Experimentally, ZrSe2 (P-3m1) has an ionisation energy of 6.12 eV (single crystal, (001) face, photoemission).
Task: estimate the HSE result for monoclinic zirconium(IV) selenide(100) surface [No. 14] (thickness t = 19.2 Å).
Answer: VBM depth below vacuum 5.97 eV

Q: What does GGA-PBE give for tetragonal Cd₃SSe₂(100) surface [No. 119] (thickness t = 4.3 Å)?
A: The VBM depth below vacuum is 5.78 eV.

Task: estimate the GGA-PBEsol result for rhombohedral Cd₂SSe(112̄0) surface [No. 166] (thickness t = 3.9 Å).
Answer: VBM depth below vacuum 5.29 eV

Task: estimate the r²SCAN result for the (001) surface of Na2S [Pnma] (16.6 Å film).
Answer: VBM depth below vacuum 4.08 eV

As measured, CdS (phase not stated) has an ionisation energy of 6.7 eV (single crystal, (110) face, 1x1 surface).
Q: What does GGA-PBE give for the (110) surface of zinc-blende CdS [F-43m] (8.4 Å film)?
A: The VBM depth below vacuum is 6.02 eV.

Task: estimate the r²SCAN result for a freestanding sheet of orthorhombic WMoO₆ [No. 31] (thickness of 2 layers).
Answer: VBM depth below vacuum 9.13 eV

Task: estimate the PBEsol+U result for the (100) surface of TiSiO4 [Cmmm] (6.2 Å film).
Answer: VBM depth below vacuum 7.91 eV

Task: estimate the HSE06@PBE result for orthorhombic magnesium germanium nitride(100) surface (thickness t = 5.5 Å).
Answer: VBM depth below vacuum 5.80 eV

Task: estimate the GGA-PBEsol result for a (112̄0)-cut slab of MgZnO₂ (approx. thickness: 8 Å, orientation: {110} (parent cubic basis), substitution: Cu for outermost Zn).
Answer: VBM depth below vacuum 4.77 eV

Q: What does revPBE give for a (110)-cut slab of zinc monoxide (~10 Å thick)?
A: The VBM depth below vacuum is 5.85 eV.

Task: estimate the r²SCAN result for orthorhombic LiCu₂F₅(001) surface [No. 63] (thickness t = 14.6 Å).
Answer: VBM depth below vacuum 7.70 eV

Task: estimate the GGA-PBEsol result for orthorhombic SnSi₅(010) surface [No. 44] (hydrogen-terminated film, 17.8 Å thick).
Answer: VBM depth below vacuum 4.26 eV

Task: estimate the revPBE result for the (100) surface of HfO2 [P42/nmc] (5.4 Å film).
Answer: VBM depth below vacuum 4.72 eV

Task: estimate the LDA result for a sheet of PbGePBr [Pmn21] (2 layers).
Answer: VBM depth below vacuum 5.47 eV

Q: What does HSE06@PBE give for a sheet of Janus SnSSe [P3m1] (1 layer) (remark: doubtful)?
A: The VBM depth below vacuum is 6.77 eV.

Q: What does GGA-PBE give for tetragonal GaAl₄As₅(100) surface [No. 82] (thickness t = 18.0 Å)?
A: The VBM depth below vacuum is 4.84 eV.

Q: What does GGA-PBE give for rhombohedral SnGeSeTe(112̄0) surface [No. 160] (thickness t = 6.4 Å)?
A: The VBM depth below vacuum is 4.74 eV.

Task: estimate the HSE result for Ge at the B position (GeB) in a sheet of boron antimonide (on 1 of 16 sublattice sites).
Answer: VBM depth below vacuum 5.10 eV

Q: What does SCAN give for a neutral Sn vacancy in a sheet of ZrSn2S6 (27-atom cell) (remark: doubtful)?
A: The VBM depth below vacuum is 6.50 eV.

In experiments on CuInSe2 (I-42d), the ionisation energy is 5.65 eV (single crystal, (011) face, photoelectron spectroscopy).
Q: What does GGA-PBEsol give for chalcopyrite copper indium selenide(110) surface (thickness t = 12.2 Å)?
A: The VBM depth below vacuum is 5.00 eV.

Task: estimate the GGA-PBE result for orthorhombic Ga₂AlPAs₂(010) surface [No. 44] (thickness t = 4.0 Å).
Answer: VBM depth below vacuum 5.32 eV

Q: What does GGA-PBEsol give for tetragonal germanium(IV) selenide(110) surface [No. 122] (thickness t = 10.7 Å)?
A: The VBM depth below vacuum is 6.13 eV.

When GaAs (F-43m) is measured, the ionisation energy is 5.5 eV (photoemission threshold).
Task: estimate the GGA-PBEsol result for 2H-gallium monoarsenide(112̄0) surface (thickness t = 8.0 Å).
Answer: VBM depth below vacuum 5.23 eV

Task: estimate the PBE+D3 result for orthorhombic Hg₅STe₄(100) surface [No. 44] (thickness t = 6.8 Å).
Answer: VBM depth below vacuum 5.00 eV

Q: What does GGA-PBE give for a sheet of WO2 [R3m] (1 layer)?
A: The VBM depth below vacuum is 6.74 eV.

Q: What does HSE06@PBE give for the (110) surface of GaPO4 [C2221] (5.0 Å film)?
A: The VBM depth below vacuum is 9.72 eV.

In experiments on TiO2 (phase not stated), the ionisation energy is 7.3 eV.
Task: estimate the HSE result for the (010) surface of TiO2 [Pnma] (7.5 Å film).
Answer: VBM depth below vacuum 8.79 eV

Task: estimate the GGA-PBE result for the (100) surface of Pb3Cd2Te5 [C2/m] (6.4 Å film).
Answer: VBM depth below vacuum 4.65 eV

Task: estimate the HSE06@PBE result for the (11-20) surface of Ca2F3Cl [R3m] (7.8 Å film).
Answer: VBM depth below vacuum 7.75 eV

Q: What does PBE+D3 give for trigonal AlB₂P₃(112̄0) surface [No. 156] (thickness t = 3.4 Å)?
A: The VBM depth below vacuum is 5.66 eV.

Q: What does LDA give for orthorhombic zirconium titanate(100) surface [No. 51] (thickness t = 7.8 Å)?
A: The VBM depth below vacuum is 7.01 eV.

Q: What does r²SCAN+D3(BJ) give for a freestanding sheet of tetragonal Bi₂OS₂ [No. 129] (thickness of 2 layers)?
A: The VBM depth below vacuum is 5.09 eV.